Simulation summary

ordered Ge$_{0.5}$Si$_{0.5}$O$_2$ (space group Cmmm, No. 65) | DFT (PBEsol) | atomic volume: 8.6 Å^3/atom
NiPdZn$_2$As$_2$ (space group P$\bar{4}$m2, No. 115), -0.75% uniaxial strain along [100] | DFT (PBEsol) | atomic volume: 15.8 Å^3/atom
La$_3$GaO (space group Pm$\bar{3}$m, No. 221) | DFT (PBEsol) | atomic volume: 24.1 Å^3/atom
wurtz-kesterite Cu$_2$ZnSiS$_4$, -2% uniaxial strain along [100] | DFT (PBEsol) | atomic volume: 17.4 Å^3/atom; vs measured: unstrained Cu2ZnSiS4 (Pmn21): volume 18.26 Å³/atom (296 K, diffraction)
In3BN2SbP (space group Cm) | DFT-LDA | atomic volume: 18.1 Å^3/atom
ordered Cs$_3$Au$_2$Br$_{0.5}$Cl$_{0.5}$ (space group I4/mmm, No. 139) | r²SCAN+D3(BJ) | atomic volume: 37.5 Å^3/atom
Ca$_2$LaNbO$_6$ (space group R3, No. 146), -2% biaxial strain in the (0001) plane | MACE-MPA-0 (machine-learned potential) | atomic volume: 14.5 Å^3/atom
VMg$_3$Se$_4$ (space group P$\bar{4}$3m, No. 215) | mBEEF | atomic volume: 28.3 Å^3/atom
CsRbNaP (space group P63mc) | DFT-LDA | atomic volume: 32.7 Å^3/atom
HfZr$_2$TaN$_4$ (space group P3m1, No. 156) | r²SCAN+SOC | atomic volume: 11.5 Å^3/atom
Cd3SnTe4 (space group I-42m) | PBEsol0 | atomic volume: 36.5 Å^3/atom
CuFe$_2$IO$_6$ (space group R3, No. 146) | DFT (PBEsol) | atomic volume: 11.1 Å^3/atom
ZrMo2Si6 (space group C222) | HSE06 hybrid DFT | atomic volume: 14.2 Å^3/atom
Sr$_2$TlTaO$_6$ (space group Fm$\bar{3}$m, No. 225) | r2SCAN meta-GGA | atomic volume: 14.4 Å^3/atom
PdNO$_2$Br$_6$ (space group Cmmm, No. 65), at 1.5 GPa | HSE06+D3(BJ) | atomic volume: 23.6 Å^3/atom
SnSTe (space group I2$_1$2$_1$2$_1$, No. 24), -1% uniaxial strain along [100] | SevenNet-l3i5+D3(BJ) (machine-learned potential) (remark: doubtful: it relaxed to a cell whose proportions differ from the given one's by over 8%) | atomic volume: 32.8 Å^3/atom
ThCr2Si2-type SrCo$_2$Si$_2$ | DFT (PBEsol) | atomic volume: 15.9 Å^3/atom
RuN$_2$ (space group Pnnm, No. 58) | optB88-vdW | atomic volume: 9.2 Å^3/atom
InBPSb (space group R3m) | HSE06 hybrid DFT | atomic volume: 21.2 Å^3/atom
AgCuZnSiTeSe$_3$ (space group P1, No. 1) | r2SCAN meta-GGA | atomic volume: 23.9 Å^3/atom
InAlO$_3$ (space group R3m, No. 160), +1% uniaxial strain along [11-20] | DFT (PBEsol) | atomic volume: 11.0 Å^3/atom
Ta$_2$NbWO$_6$ (space group R3, No. 146) | HSE06 hybrid DFT | atomic volume: 11.2 Å^3/atom
MgSnP$_2$O$_8$ (space group C2/m, No. 12), -0.5% biaxial strain in the (100) plane | SevenNet-0 (machine-learned potential) | atomic volume: 11.9 Å^3/atom
Ac$_2$YTl$_3$Te$_6$ (space group C2/m, No. 12) | HSE06 hybrid DFT | atomic volume: 38.8 Å^3/atom
InCuSb (space group F$\bar{4}$3m, No. 216) | r2SCAN meta-GGA | atomic volume: 22.1 Å^3/atom
TiSnTaSe$_6$ (space group P3m1, No. 156), -2% biaxial strain in the (10-10) plane | rVV10 | atomic volume: 23.5 Å^3/atom
Cs2HgS2 (space group I4/mmm) | PET-OMat-S (machine-learned potential) | atomic volume: 44.9 Å^3/atom
ordered SnS$_{1.5}$Te$_{0.5}$ (space group Pm, No. 6) | HSE06+D3(BJ) | atomic volume: 24.0 Å^3/atom
Ti$_2$SiN (space group P6$_3$/mmc, No. 194) | r²SCAN+SOC | atomic volume: 12.2 Å^3/atom
ordered TiWGe$_{0.5}$Si$_{0.5}$ (space group P4mm, No. 99) | r2SCAN meta-GGA | atomic volume: 15.9 Å^3/atom
WPt$_2$ (space group Immm, No. 71), -1.5% uniaxial strain along [100] | PET-OMAD-S (machine-learned potential) | atomic volume: 14.9 Å^3/atom
TiGeO4 (space group I-4m2), -3% biaxial strain in the (001) plane | DFT (PBEsol) | atomic volume: 10.8 Å^3/atom